[revPBE] orthorhombic barium indium niobium oxide Ba₂InNbO₆ in Amm2, #38 (remark: doubtful: it includes the strain energy of another functional's geometry): formation energy = -2.42 eV/atom
[r2SCAN] triclinic SbTiNbO₆ in P1̄, #2, -1% biaxial strain in the (001) plane: lattice constant a = 4.800 Å, lattice constant b = 5.456 Å, lattice constant c = 8.686 Å, density = 5.449 g/cm³, mean distance to the nearest neighbour = 1.903 Å, shortest distance from Ti to its first shell of neighbours = 1.797 Å
[PBE] LiNbO3-type TaLiO₃ (remark: without LO-TO splitting): highest zone-center phonon = 886 cm-1
[r2SCAN] tetragonal indium aluminum nitride InAlN₂ in I4̄2d, #122: density = 5.539 g/cm³, mean distance to the nearest neighbour = 1.964 Å, lattice constant a = 4.709 Å, lattice constant c = 9.183 Å, shortest distance from In to another atom = 2.165 Å
[PBE] monoclinic titanium platinum silicide TiPt₃Si₄ in Pm, #6, +1.5% biaxial strain in the (001) plane: longest distance from Pt to its first shell of neighbours = 3.055 Å, strain normal to the (001) plane = -1.546 %
[LDA] trigonal Sn₃PtS₇Se in P3m1, #156: calculated smallest direct gap = 1.102 eV
[WC] orthorhombic Nb₃Ta₂C₂N₃ in Amm2, #38: density of states within about 0.2 eV of the Fermi level = 0.495 states/eV per atom
[r2SCAN] trigonal GeSi₂ in P3̄m1, #164, +1% biaxial strain in the (0001) plane: hole mass (harmonic mean over directions) = 0.211 m_e, energy relative to the unstrained cell = 2.774 meV/atom, mean in-plane stress, positive in tension = 2.083 GPa
[PBEsol] hexagonal zirconium molybdenum nitride ZrMoN₂ in P6̄m2, #187: volume = 10.9 Å³/atom
[PBE] trigonal SiGe₃O₈ in P3m1, #156: electron effective mass = 0.38 m_e
[RPBE] cubic Laves phase Ni₂Hf: volume = 14.3 Å³/atom [measured: volume 13.72 Å³/atom (diffraction)]
[PBE] monoclinic silver zinc oxide Ag₂ZnO₂ in P2₁/c, #14: density = 6.929 g/cm³, mean distance to the nearest neighbour = 2.058 Å, lattice constant a = 8.379 Å, lattice constant b = 5.773 Å, lattice constant c = 6.206 Å, β of the conventional cell = 90.58 °
[LDA] Rb2PtC2 in P-3m1: formation energy = -0.02 eV/atom
[PBEsol] hexagonal intermetallic WCo₃ in P6₃/mmc, #194, on the lattice of WRu3: mean distance to the nearest neighbour = 2.670 Å, mean distance from the Co site to its 12 nearest neighbours = 2.697 Å
[r2SCAN] β-BeO, +1% biaxial strain in the (001) plane: energy relative to the unstrained cell = 1.840 meV/atom, mean in-plane stress, positive in tension = 4.199 GPa
[GFN1-xTB (tight binding)] Ga3Al3NAs5 in Pmm2, +0.8% biaxial strain in the (001) plane: energy relative to the unstrained cell = 0.750 meV/atom, mean in-plane stress, positive in tension = 0.714 GPa